Calculated properties

We ran GGA-PBE on trigonal As1 B3 N1 P1 (#156) and found that its calculated Eg is 0.00 eV.

When tetragonal zinc tin oxide ZnSnO2 (#129) is calculated with LDA, the formation energy per atom is -1.46 eV per atom.

When AlSc4N5 (I4/m) is calculated with GGA-PBE, the calculated Eg is 0.30 eV.

When ScY2Al2N5 (R3m) is calculated with GGA-PBEsol, the V/N is 14.1 Å^3/atom.

We ran GGA-PBE on rock-salt lanthanum arsenide (under 1 GPa pressure) and found that its V/N is 29.3 Å^3/atom. In experiments on LaAs (Fm-3m) at ambient pressure, the volume is 29.09 Å³/atom (diffraction).

We ran r²SCAN on 3C-silicon carbide and found that its calculated minimum direct energy gap is 5.073 eV. Experimentally, it has a smallest direct gap of 6.0 eV (cubic, 300 K).

When monoclinic Ge1 O12 Si4 Sn1 (#5) (+2% (001) biaxial strain, out-of-plane dimension fixed) is calculated with GGA-PBE, the me* is 0.67 mₑ.

We ran GGA-PBE on ScGaS3 (R3c) and found that its mass per unit volume is 3.450 g/cc, its average nearest-neighbor distance is 2.434 Å, its lattice parameter a is 6.395 Å, its c-axis length is 17.20 Å and its average of the 6 shortest interatomic distances from the Sc site is 2.574 Å.

We ran SevenNet-l3i5 (machine-learned potential) on TiTaAl2 (P3m1) (+2.4% biaxial strain in the (0001) plane) and found that its V/N is 17.5 Å^3/atom.

When tetragonal mercury zinc telluride Hg2ZnTe3 (#119) is calculated with Stillinger-Weber (force field), the elastic modulus C44 is 17.68 GPa, the Hill-averaged Poisson ratio is 0.344, the isotropic aggregate VP is 3.006 km/s, the transverse wave speed cT in a polycrystalline solid is 1.465 km/s and the Debye temperature from elastic wave velocities is 154.6 K.

We ran MACE-MPA-0 (machine-learned potential) on Ge3Si3N8 (Cc) and found that its lowest zone-center optical phonon frequency (negative if imaginary) is 128.1 cm⁻¹.

We ran revPBE+U on KEuPd5Cu5 (Cmm2) and found that its total magnetic moment per atom is 0.58 μ_B/atom.